Computed values

Q: What does rVV10 give for Sn2ScSbS5 in R3m, #160?
A: The average volume per atom is 25.3 Å³/atom.

Q: What does r2SCANh give for GaAl2NP2 in P3m1, #156 (+1% biaxial strain in the (0001) plane)?
A: The calculated E_gap is 1.06 eV.

Q: What does DFT (PBEsol) give for ZrTi3Fe2Al6 in R3m, #160?
A: The ρ is 4.667 g/cm3, the mean nearest-neighbor separation is 2.608 Å, the length of lattice vector a is 5.102 Å, the c is 24.08 Å, the average distance from Zr to its 16 nearest neighbors is 3.003 Å and the average distance from Ti to its 16 nearest neighbors is 2.983 Å.

Experiment gives Zr2Pd (I4/mmm) a volume of 19.87 Å³/atom (diffraction).
Task: estimate the DFT (PBEsol) result for C11b Zr2Pd.
Answer: average volume per atom 19.4 Å³/atom